{"formula": "cubic perovskite KYbF3", "xc": "SevenNet-l3i5 (machine-learned potential)", "shear modulus (Hill average) [GPa]": 29.58, "Young's modulus (Hill average) [GPa]": 75.35, "elastic constant C11 [GPa]": 124.6, "elastic constant C12 [GPa]": 20.90, "elastic constant C44 [GPa]": 19.95, "Poisson's ratio (Hill average)": 0.274}
{"formula": "CuGaSeTe", "sg": "R3m", "xc": "PET-OMat-S (machine-learned potential)", "shear modulus (Hill average) [GPa]": 15.24, "Young's modulus (Hill average) [GPa]": 41.51, "elastic constant C11 [GPa]": 74.04, "elastic constant C12 [GPa]": 51.10, "elastic constant C13 [GPa]": 29.90, "elastic constant C33 [GPa]": 82.08}
{"formula": "TaTiVMo5", "sg": "I4mm", "xc": "PET-OMat-S (machine-learned potential)", "shear modulus (Hill average) [GPa]": 54.65, "Young's modulus (Hill average) [GPa]": 151.0, "elastic constant C11 [GPa]": 283.8, "elastic constant C12 [GPa]": 198.4, "elastic constant C13 [GPa]": 155.9, "elastic constant C33 [GPa]": 325.0}
{"formula": "ordered Ga0.375Al0.625As0.375Sb0.625", "sg": "R3m", "xc": "DFT-PBEsol", "shear modulus (Hill average) [GPa]": 31.44, "Young's modulus (Hill average) [GPa]": 79.85, "elastic constant C11 [GPa]": 103.7, "elastic constant C12 [GPa]": 38.32, "elastic constant C13 [GPa]": 30.43, "elastic constant C33 [GPa]": 115.1}
{"formula": "FePt3Ni2", "sg": "P1", "case": "P1 order", "xc": "SevenNet-l3i5 (machine-learned potential)", "shear modulus (Hill average) [GPa]": 55.23, "Young's modulus (Hill average) [GPa]": 150.6, "highest zone-centre vibration of the computed cell [cm⁻¹]": 254.9, "energy relative to the C2/m order [meV/atom]": -33.31, "Poisson's ratio (Hill average)": 0.363, "longitudinal speed of sound in a polycrystal [km/s]": 4.101}
{"formula": "Sc3BiO", "sg": "Pm-3m", "xc": "MACE-MPA-0 (machine-learned potential)", "remark": "doubtful: the cell is unstable against strain in DFT", "shear modulus (Hill average) [GPa]": 36.87, "Young's modulus (Hill average) [GPa]": 97.95, "elastic constant C11 [GPa]": 130.0, "elastic constant C12 [GPa]": 77.62, "elastic constant C44 [GPa]": 46.38, "Poisson's ratio (Hill average)": 0.328}
{"formula": "Ba4PtAu", "sg": "C2/m", "xc": "MACE-MPA-0 (machine-learned potential)", "shear modulus (Hill average) [GPa]": 6.33, "Young's modulus (Hill average) [GPa]": 15.69, "Poisson's ratio (Hill average)": 0.240, "longitudinal speed of sound in a polycrystal [km/s]": 1.871, "transverse speed of sound in a polycrystal [km/s]": 1.095, "elastic Debye temperature [K]": 98.54}
{"formula": "alpha-NbO2", "xc": "DFT-r2SCAN", "shear modulus (Hill average) [GPa]": 91.43, "Young's modulus (Hill average) [GPa]": 243.2, "elastic constant C11 [GPa]": 396.3, "elastic constant C12 [GPa]": 125.9, "elastic constant C13 [GPa]": 176.8, "measured": "shear modulus = 97.19 GPa (tetragonal, 296 K, Hill average from single-crystal constants, ultrasonic pulse), C11 = 433 GPa (low-temperature phase (distorted rutile), single crystal, low temperature), C12 = 93 GPa (295 K, ultrasonic velocities), C13 = 171 GPa (low-temperature phase (distorted rutile), single crystal, low temperature)"}
{"formula": "Zr2NbMn2", "sg": "Immm", "xc": "PET-OMat-S (machine-learned potential)", "shear modulus (Hill average) [GPa]": 36.61, "Young's modulus (Hill average) [GPa]": 100.7, "Poisson's ratio (Hill average)": 0.375, "longitudinal speed of sound in a polycrystal [km/s]": 5.023, "transverse speed of sound in a polycrystal [km/s]": 2.243, "elastic Debye temperature [K]": 289.8}
{"formula": "ordered Hf0.75Ti0.25RhAs", "sg": "Pm", "xc": "PET-OMat-S (machine-learned potential)", "shear modulus (Hill average) [GPa]": 70.98, "Young's modulus (Hill average) [GPa]": 188.1, "Poisson's ratio (Hill average)": 0.325, "longitudinal speed of sound in a polycrystal [km/s]": 4.965, "transverse speed of sound in a polycrystal [km/s]": 2.530, "elastic Debye temperature [K]": 333.9}
{"formula": "ordered Hg0.75Zn0.25S0.25Te0.75", "sg": "R3m", "xc": "DFT-PBEsol", "shear modulus (Hill average) [GPa]": 15.12, "Young's modulus (Hill average) [GPa]": 40.92, "elastic constant C11 [GPa]": 70.02, "elastic constant C12 [GPa]": 35.21, "elastic constant C13 [GPa]": 31.82, "elastic constant C33 [GPa]": 79.85}
{"formula": "Ga3Al3As2Sb4", "sg": "P3m1", "xc": "SG4", "shear modulus (Hill average) [GPa]": 28.81, "Young's modulus (Hill average) [GPa]": 74.02, "elastic constant C11 [GPa]": 97.03, "elastic constant C12 [GPa]": 40.61, "elastic constant C13 [GPa]": 29.51, "elastic constant C33 [GPa]": 122.7}
{"formula": "Co2Cu5Ni5", "sg": "C2/m", "xc": "SevenNet-0 (machine-learned potential)", "shear modulus (Hill average) [GPa]": 53.25, "Young's modulus (Hill average) [GPa]": 145.5, "Poisson's ratio (Hill average)": 0.366, "longitudinal speed of sound in a polycrystal [km/s]": 5.306, "transverse speed of sound in a polycrystal [km/s]": 2.439, "elastic Debye temperature [K]": 364.9}
{"formula": "NiAs-type NbS", "sg": "P63/mmc", "case": "started as NiAs type", "xc": "PET-MAD-S 1.6 (machine-learned potential)", "shear modulus (Hill average) [GPa]": 89.96, "Young's modulus (Hill average) [GPa]": 228.4, "elastic constant C11 [GPa]": 232.2, "elastic constant C12 [GPa]": 116.1, "elastic constant C13 [GPa]": 129.1, "elastic constant C33 [GPa]": 282.9}
{"formula": "ordered Ba2AuAs0.5P0.5", "sg": "P2/m", "xc": "DFT-PBEsol", "shear modulus (Hill average) [GPa]": 14.32, "Young's modulus (Hill average) [GPa]": 36.91, "Poisson's ratio (Hill average)": 0.289, "longitudinal speed of sound in a polycrystal [km/s]": 2.794, "transverse speed of sound in a polycrystal [km/s]": 1.523}
{"formula": "Ta2CrWN2", "sg": "P21/m", "xc": "SevenNet-0 (machine-learned potential)", "shear modulus (Hill average) [GPa]": 82.60, "Young's modulus (Hill average) [GPa]": 224.8, "Poisson's ratio (Hill average)": 0.360, "longitudinal speed of sound in a polycrystal [km/s]": 5.101, "transverse speed of sound in a polycrystal [km/s]": 2.382, "elastic Debye temperature [K]": 349.8}
{"formula": "Cd2SnS3", "sg": "C2/c", "xc": "DFT-PBEsol", "shear modulus (Hill average) [GPa]": 31.77, "Young's modulus (Hill average) [GPa]": 83.33, "highest zone-centre vibration of the computed cell [cm⁻¹]": 248.3, "energy relative to the Immm order [meV/atom]": -9.807, "Poisson's ratio (Hill average)": 0.311, "longitudinal speed of sound in a polycrystal [km/s]": 4.471}
{"formula": "Hg2Mg2S3Te", "sg": "P4mm", "xc": "PET-OMat-S (machine-learned potential)", "shear modulus (Hill average) [GPa]": 13.21, "Young's modulus (Hill average) [GPa]": 36.17, "elastic constant C11 [GPa]": 90.52, "elastic constant C12 [GPa]": 40.85, "elastic constant C13 [GPa]": 36.38, "elastic constant C33 [GPa]": 42.90}
{"formula": "La2AsSe", "sg": "Fmmm", "xc": "PET-OMat-S (machine-learned potential)", "shear modulus (Hill average) [GPa]": 34.51, "Young's modulus (Hill average) [GPa]": 88.07, "highest zone-centre vibration of the computed cell [cm⁻¹]": 170.7, "energy relative to the Pmmn order [meV/atom]": -1.398, "Poisson's ratio (Hill average)": 0.276, "longitudinal speed of sound in a polycrystal [km/s]": 4.253}
{"formula": "Cs4In4Po3Te", "sg": "Cm", "xc": "PET-MAD-S 1.6 (machine-learned potential)", "shear modulus (Hill average) [GPa]": 9.44, "Young's modulus (Hill average) [GPa]": 23.96, "Poisson's ratio (Hill average)": 0.269, "longitudinal speed of sound in a polycrystal [km/s]": 2.337, "transverse speed of sound in a polycrystal [km/s]": 1.313, "elastic Debye temperature [K]": 123.1}
{"formula": "ordered CdSnS0.5Te1.25Se0.25", "sg": "P2/m", "xc": "PET-OMat-S (machine-learned potential)", "shear modulus (Hill average) [GPa]": 18.55, "Young's modulus (Hill average) [GPa]": 49.25, "Poisson's ratio (Hill average)": 0.328, "longitudinal speed of sound in a polycrystal [km/s]": 3.378, "transverse speed of sound in a polycrystal [km/s]": 1.711, "elastic Debye temperature [K]": 188.2}
{"formula": "NbRuFeIn", "sg": "F-43m", "xc": "DFT-r2SCAN", "shear modulus (Hill average) [GPa]": 107.9, "Young's modulus (Hill average) [GPa]": 277.6, "elastic constant C11 [GPa]": 349.3, "elastic constant C12 [GPa]": 150.5, "elastic constant C44 [GPa]": 113.9}
{"formula": "AlOBr", "sg": "Pmmn", "xc": "PBEsol+D3(BJ)", "shear modulus (Hill average) [GPa]": 44.08, "Young's modulus (Hill average) [GPa]": 107.3, "Poisson's ratio (Hill average)": 0.217}
{"formula": "Hf2FeAl", "sg": "P4/mmm", "xc": "PET-OMat-S (machine-learned potential)", "shear modulus (Hill average) [GPa]": 38.80, "Young's modulus (Hill average) [GPa]": 105.7, "elastic constant C11 [GPa]": 172.7, "elastic constant C12 [GPa]": 112.6, "elastic constant C13 [GPa]": 113.6, "elastic constant C33 [GPa]": 139.8}
{"formula": "AuRhO2", "sg": "R-3m", "xc": "SevenNet-l3i5 (machine-learned potential)", "shear modulus (Hill average) [GPa]": 38.53, "Young's modulus (Hill average) [GPa]": 107.1, "elastic constant C11 [GPa]": 195.0, "elastic constant C12 [GPa]": 119.8, "elastic constant C13 [GPa]": 144.3, "elastic constant C33 [GPa]": 317.2}
{"formula": "Cs2RhF6", "sg": "P-3m1", "xc": "DFT-r2SCAN", "shear modulus (Hill average) [GPa]": 10.92, "Young's modulus (Hill average) [GPa]": 28.59, "elastic constant C11 [GPa]": 45.39, "elastic constant C12 [GPa]": 23.69, "elastic constant C13 [GPa]": 15.91, "elastic constant C33 [GPa]": 30.95}
{"formula": "Hf2TiGeO8", "sg": "Cmmm", "xc": "MACE-MPA-0 (machine-learned potential)", "shear modulus (Hill average) [GPa]": 98.18, "Young's modulus (Hill average) [GPa]": 253.0, "Poisson's ratio (Hill average)": 0.288, "longitudinal speed of sound in a polycrystal [km/s]": 6.719, "transverse speed of sound in a polycrystal [km/s]": 3.664, "elastic Debye temperature [K]": 539.7}
{"formula": "B2PSb", "sg": "P3m1", "xc": "DFT-PBEsol", "shear modulus (Hill average) [GPa]": 104.9, "Young's modulus (Hill average) [GPa]": 247.7, "elastic constant C11 [GPa]": 274.0, "elastic constant C12 [GPa]": 69.60, "elastic constant C13 [GPa]": 30.82, "elastic constant C33 [GPa]": 353.7}
{"formula": "CsAg2AuS2", "sg": "C2/c", "xc": "MACE-MPA-0 (machine-learned potential)", "shear modulus (Hill average) [GPa]": 5.55, "Young's modulus (Hill average) [GPa]": 14.67, "Poisson's ratio (Hill average)": 0.322, "longitudinal speed of sound in a polycrystal [km/s]": 2.014, "transverse speed of sound in a polycrystal [km/s]": 1.032, "elastic Debye temperature [K]": 108.0}
{"formula": "SrRuAl2", "sg": "Cmcm", "xc": "MACE-MPA-0 (machine-learned potential)", "shear modulus (Hill average) [GPa]": 30.57, "Young's modulus (Hill average) [GPa]": 76.50, "Poisson's ratio (Hill average)": 0.251, "longitudinal speed of sound in a polycrystal [km/s]": 4.524, "transverse speed of sound in a polycrystal [km/s]": 2.608, "elastic Debye temperature [K]": 305.8}
{"formula": "CdMg3O4", "sg": "Pmm2", "xc": "DFT-PBEsol", "shear modulus (Hill average) [GPa]": 37.55, "Young's modulus (Hill average) [GPa]": 101.7, "median energy of the optical transitions [eV]": 7.592, "Poisson's ratio (Hill average)": 0.354, "longitudinal speed of sound in a polycrystal [km/s]": 6.433}
{"formula": "AgAlZrTe4", "sg": "I-4", "xc": "MACE-MPA-0 (machine-learned potential)", "shear modulus (Hill average) [GPa]": 5.62, "Young's modulus (Hill average) [GPa]": 14.62, "elastic constant C11 [GPa]": 16.06, "elastic constant C12 [GPa]": 6.02, "elastic constant C13 [GPa]": 12.66, "elastic constant C33 [GPa]": 26.38}